First-principles data

Compound & Space group & Case & Method & Remark & Result & measured \\
\hline
CdHgZnSe$_{3}$ & P3m1, trigonal & - & Stillinger-Weber (force field) & - & volume 26.0 A^3/atom & - \\
hexagonal potassium bismuthide & P6$_{3}$/mmc, hexagonal & - & PBE & doubtful: the gap is so narrow that the bands may be crossed or inverted & calculated E$_{gap}$ 0.11 eV & - \\
Ba$_{2}$BiTaO$_{6}$ & Amm2, orthorhombic & in the Pb$_{2}$BiTaO$_{6}$ lattice & r²SCAN+rVV10 & doubtful & electron band mass 3.36 m_0 & - \\
TiSi$_{5}$C$_{6}$ & R3, rhombohedral & - & PBE & - & unit-cell parameter a 5.466 Å; c 15.21 Å; mass per unit volume 3.296 g cm⁻³; mean nearest-neighbour (NN) spacing 1.903 Å & - \\
4H hexagonal elemental silver & - & initial space group P63/mmc & r²SCAN & - & B$_{0}$ 104 GPa & Ag (Fm-3m): bulk modulus = 103.6 GPa \\
Ga3AlN4 & Pm & at 10 GPa & PBEsol+D3 & - & electron band mass 0.23 m_0 & - \\
CaF$_{2}$ (calcium fluoride) & Fm$\bar{3}$m, cubic & (001) in-plane biaxial strain of +1% & PBE & without LO-TO splitting & highest Γ-point phonon frequency 309 cm⁻¹ & unstrained CaF2 (fluorite, Fm-3m): highest zone-centre phonon = 320 cm⁻¹ (Raman spectroscopy) \\
FePdPtNi & Pmmm & - & PET-OMat-S (machine-learned potential) & without LO-TO splitting & highest Γ-point phonon frequency 224 cm⁻¹ & - \\
MoSeTe & P$\bar{3}$m1, trigonal & - & LDA & doubtful: it includes the strain energy of another functional's geometry & E − E(P$\bar{6}$m2 order, 0% unlike pairs) -0.640 meV atom⁻¹ & - \\
As (arsenic) & Imma, orthorhombic & P = 2 GPa & PBE+D3(BJ) & - & mass per unit volume 6.211 g cm⁻³; mean nearest-neighbour (NN) spacing 2.495 Å; minimum As–neighbor distance d$_{min}$ 2.495 Å & As (gray arsenic (α), R-3m) at ambient pressure: density = 5.73 g/cm³ \\
maldonite (Au$_{2}$Bi) & - & - & PET-OMAD-S (machine-learned potential) & without LO-TO splitting & highest Γ-point phonon frequency 188 cm⁻¹ & - \\
rutile stannic oxide & - & - & r²SCAN & - & volume 12.1 A^3/atom & volume = 11.91 Å³/atom (diffraction) \\
AlAs (aluminum arsenide) & - & +2.4% strain applied along the [001] axis & PBE & - & min. optical phonon freq. at Γ (imag. as negative) 341.2 cm⁻¹; orientationally averaged electronic relative permittivity ε$_{r}$,∞ 9.633; n$_{∞}$ (orientational average) 3.104 & unstrained AlAs (zinc-blende, F-43m): electronic permittivity = 8.2; unstrained AlAs (zincblende, F-43m): refractive index = 3.1 (300 K) \\
NbC (niobium(IV) carbide) & P$\bar{6}$m2, hexagonal & in the NbN lattice & PBEsol & - & DOS within ~0.2 eV of E$_{F}$ 0.740 states/eV per atom; Fermi velocity averaged over the Fermi surface 4.015 10⁵ m/s & - \\
MgCd$_{3}$S$_{2}$Se$_{2}$ & Amm2, orthorhombic & +2.4% (010) biaxial strain, out-of-plane dimension fixed & r²SCAN & - & electron band mass 0.15 m_0 & - \\
NbW2MoSe8 & Pmm2 & -2% uniaxial strain along [001] & rev-vdW-DF2 & doubtful: the average over energy may be far from the value at the Fermi level itself, and can even change the other way & DOS within ~0.4 eV of E$_{F}$ 0.276 states/eV per atom & - \\
CrSiTe$_{3}$ (chromium silicon telluride) & R$\bar{3}$, rhombohedral & - & rev-vdW-DF2 & - & volume 27.3 A^3/atom & - \\
CoZnAsBr & R3m, rhombohedral & - & LDA & - & DOS within ~0.2 eV of E$_{F}$ 0.357 states/eV per atom; Fermi velocity averaged over the Fermi surface 3.636 10⁵ m/s & - \\
Br$_{2}$Cl$_{3}$F$_{3}$ & Cm, monoclinic & (001) in-plane biaxial strain of +2.25% & PBE+D3(BJ) & - & unit-cell parameter a 8.870 Å; c 6.393 Å; mass per unit volume 2.795 g cm⁻³; mean nearest-neighbour (NN) spacing 2.089 Å; d$_{min}$(Br–first shell) 1.854 Å; largest Br–ligand distance in the first coordination shell 2.571 Å & - \\
CoPtNi$_{2}$Si$_{4}$ & Pm, monoclinic & -2% strain applied along the [001] axis & SevenNet-l3i5 (machine-learned potential) & - & E(ε) − E(0) 1.268 meV atom⁻¹; applied uniaxial stress (σ > 0 for tension) -1.580 GPa & - \\
Ta$_{4}$BC & P4/nbm, tetragonal & - & r²SCAN & - & volume 13.2 A^3/atom & - \\
zinc-blende gallium bismuthide & - & - & revPBE+D3(BJ) & - & volume 31.6 A^3/atom & - \\
BSbO$_{4}$ & P3$_{1}$21, trigonal & - & revTPSS & - & formation enthalpy -1.59 eV/atom & - \\
GeSe & - & sheet, +2% biaxial strain in its plane & LDA & - & E(ε) − E(0) 6.952 meV atom⁻¹; average in-plane stress (tensile positive) 1.312 N/m & - \\